Computed values

Compound  Symmetry  Case  lab value  Functional  Remark  Result
8H-SiC  -  under uniaxial strain of -1.5% in the [0001] direction  unstrained SiC (8-layer polytype, P63mc): volume = 10.34 Å³/atom (diffraction)  LDA  -  atomic volume 10.0 A^3/atom
rock salt TlBr  -  -  TlBr (Pm-3m): shear modulus = 8.8 GPa, Young's modulus = 23 GPa  PBEsol  -  G_H 7.38 GPa; E_VRH 19.82 GPa; elastic stiffness coefficient c11 49.01 GPa; elastic stiffness coefficient c12 7.26 GPa; elastic stiffness coefficient c44 3.02 GPa
TiYAl2O6  P4/mmm  at 20 GPa  -  r²SCAN  -  calculated band gap E_g 0.00 eV
VMo₃P₄  Pmm2  under uniaxial strain of +2% in the [001] direction  -  PBE  -  longest P bond length in the first coordination shell 2.493 Å; strain averaged over the two transverse directions -0.475 %
bcc Na  -  -  C44 = 4.19 GPa (cubic, single crystal, 299 K), Poisson's ratio = 0.34 (bcc, 298 K)  optB88-vdW  -  elastic stiffness coefficient c44 7.07 GPa; Poisson's ratio (Hill) 0.309
GeSi3C4  P3m1  -  -  GLLB-SC  -  calculated minimum direct energy gap 4.593 eV
cubic double perovskite Cs₂NaBiI₆  -  -0.75% (111) biaxial strain  -  PBE  doubtful  average electron effective mass 0.33 m_e
InBi  Pmmn  -3% (001) biaxial strain  -  r2SCAN+D4  doubtful  Fermi velocity averaged over the Fermi surface 10.19 10⁵ m/s
HfGeSi₄N₈  I4̄  biaxially strained by -4.5% in the (001) plane, cell otherwise fixed  -  GFN1-xTB (tight binding)  -  calculated minimum direct energy gap 2.326 eV
TiNi₃GeSi₃  Pm  -  -  revPBE  doubtful: it includes the strain energy of another functional's geometry  E_form -0.31 eV per atom
NaLaTiNbO6  F-43m  -  -  PBEsol  -  theoretical density 5.493 g/cm3; mean distance to the closest neighbouring atom 2.112 Å; unit-cell edge length a 7.841 Å; avg. NN distance at the Na site (12 neighbors) 2.772 Å
CdHgBe₂S₄  P3m1  under uniaxial strain of -1.5% in the [0001] direction  -  TASK  -  calculated band gap E_g 2.21 eV